Crystal & Symmetry & Functional & Average volume per atom [Å³/atom] & observed \\
\hline
rock-salt AlAs & Fm-3m & OFR2 & 18.1 & AlAs (F-43m): volume = 22.67 Å³/atom (diffraction) \\
Bi4AlIn3 & R3m & optB88-vdW & 38.8 & - \\